Calculated properties

Ga3As2Sb (I-4m2) was studied in PBE+D3(BJ) (remark: doubtful: so small a gap may close between the k-points), where its calculated band gap equals 0.0 eV. Experimentally, unstrained WMoS4 (alloy, P63/mmc) has a band gap of 1.4 eV (photoluminescence at ambient conditions). Within GLLB-SC, WMoS4 (P-6m2) (-3% isotropic strain within the (0001) plane) is found to have a calculated band gap of 1.4 eV. Within HSE06, Sc2InAlO6 (R3) (+2% isotropic strain within the (0001) plane) is found to have a calculated band gap of 5.2 eV. In experiments on Cd0.5Zn0.5S0.5Se0.5 (wurtzite, P63mc), the band gap is 2.45 eV (film, 300 K, optical transmission). Within HSE06@PBE, CdZnSSe (Pmm2) is found to have a calculated band gap of 1.9 eV. Within HSE06@PBE, KCO2 (C2/m) is found to have a calculated band gap of 5.3 eV. When unstrained SiC (3C, F-43m) is measured, the band gap is 2.2 eV (298 K). Within GW (G0W0@PBEsol), 3C-silicon carbide (under biaxial strain of +3% in the (001) plane, other dimensions fixed) is found to have a calculated band gap of 2.0 eV. In the lab, unstrained MgO (Fm-3m) shows a band gap of 7.7 eV (direct, optical). periclase (magnesium oxide) (+1.6% isotropic strain within the (111) plane) was studied in PBE, where its calculated band gap equals 4.1 eV. Within TPSS, Sr2BiNbO6 (P4/mmm) is found to have a calculated band gap of 0.0 eV. Within SCAN, InGaSb2N4 (Pm) is found to have a calculated band gap of 0.0 eV. Within HSE06@PBE, Hf3ZrO8 (Cmmm) is found to have a calculated band gap of 5.4 eV. Pb2TiSnO6 (P4mm) (+2.4% isotropic strain within the (110) plane) was studied in PBE, where its calculated band gap equals 1.4 eV. Within LDA, W2SSe3 (P-3m1) (P-3m1-type order, 5% pairs of dissimilar atoms) is found to have a calculated band gap of 0.6 eV. HfTaNbN3 (Imm2) (under uniaxial strain of +1.2% in the [001] direction) was studied in PBE, where its calculated band gap equals 0.0 eV. Within GW (G0W0@PBEsol), PbTiO3 (PTO) (R32) is found to have a calculated band gap of 1.4 eV. Hf7V (P-6m2) (+1% biaxial strain in the (0001) plane) was studied in PBEsol (remark: doubtful), where its calculated band gap equals 0.0 eV. Within rSCAN, Ru3O4 (Fd-3m) is found to have a calculated band gap of 0.0 eV. Within LAK, ScNbCS (R3m) is found to have a calculated band gap of 0.0 eV. Experiment gives InTe (I4/mcm) a band gap of 0.22 eV (polycrystal, optical absorption). InTe (indium monotelluride) (P6_3/mmc) was studied in PBE+D3, where its calculated band gap equals 0.0 eV. Rb2SnF6 (P-3m1) was studied in HSE03, where its calculated band gap equals 7.1 eV. Sn2CSi5 (Cmm2) (under uniaxial strain of -3% in the [100] direction) was studied in PBE0, where its calculated band gap equals 0.0 eV. Li3FeN2 (lithium iron nitride) (Ibam) was studied in r²SCAN, where its calculated band gap equals 0.0 eV. Within PBE, ScAlBN3 (P3m1) (at the lattice parameters of GaAlBN3) is found to have a calculated band gap of 2.8 eV. Fe3Co (P4/mmm) was studied in LDA, where its calculated band gap equals 0.0 eV. AgMgHBr2 (Pmmm) was studied in HSE06@PBE, where its calculated band gap equals 3.2 eV. When PbHfO3 (perovskite, Pbam) is measured, the band gap is 3.4 eV (optical measurement). Within WC, cubic perovskite lead hafnate is found to have a calculated band gap of 2.4 eV. Hf2ZrSiS8 (Cm) was studied in HSE06@PBE, where its calculated band gap equals 1.9 eV. InBAsSb (Pmm2) (under 1.5 GPa) was studied in r²SCAN, where its calculated band gap equals 0.0 eV. Within HSE06@PBE, Na2TaNbO6 (R-3) (under uniaxial strain of -1% in the [0001] direction) is found to have a calculated band gap of 4.1 eV. Within PBEsol, Cd3SeTe2 (I-4m2) (+0.8% biaxial strain in the (001) plane) is found to have a calculated band gap of 0.5 eV. YZnIn (Imma) was studied in revPBE, where its calculated band gap equals 0.0 eV. As measured, WO3 (P21/c) has a band gap of 2.8 eV (n-type). Within PBE0@PBE, WO3 (tungsten(VI) oxide) (R-3c) is found to have a calculated band gap of 2.7 eV. Within PBE, Na6STeCl2 (C2) is found to have a calculated band gap of 2.1 eV.